First-principles data

At the DFT (PBEsol) level, D03 triiron silicide shows an a-axis lattice constant of 5.528 Å. In experiments on it, a = 5.644 Å (D0_3).
According to r2SCAN+D4, Ca$_4$PrO(BO$_3$)$_3$ (PrCOB) [Cm, No. 8] has an a-axis lattice constant of 8.118 Å, a b lattice parameter of 15.957 Å, a c of 3.608 Å and a β angle of 101.38 deg. In experiments on Ca4PrO(BO3)3 (Cm), a = 8.135, b = 16.067, c = 3.602 Å (295 K, powder XRD, on the paper's own axes).
According to AM05, AuI$_3$Rb [C2/m, No. 12] has an a-axis lattice constant of 13.519 Å, a b lattice parameter of 8.008 Å, a c of 8.760 Å and a β angle of 116.31 deg. Experimentally, AuI3Rb (C2/m) has a = 13.447, b = 7.873, c = 8.767 Å (single crystal, 200 K, single-crystal X-ray diffraction, on the paper's own axes).
According to BLYP, pyrite-type rhodium diselenide has a cell volume per atom of 20.2 Å³ per atom. In experiments on RhSe2 (Pa-3), the volume is 17.84 Å³/atom (diffraction).
According to DFT (PBEsol), CuK$_2$NbS$_4$ [Fddd, No. 70] has a formation energy from the elements of -1.06 eV per atom.
At the vdW-DF2 level, KNb3O8 [Cmcm] shows a formation energy from the elements of -2.98 eV per atom.
At the r2SCAN meta-GGA level, zero-dimensional perovskite tetracesium lead hexabromide shows an a-axis lattice constant of 13.834 Å and a c of 17.432 Å. When it is measured, a = 13.73, c = 17.32 Å (diffraction).
According to rev-vdW-DF2, orthorhombic α-cuprous thiocyanate has a formation energy from the elements of 0.16 eV per atom.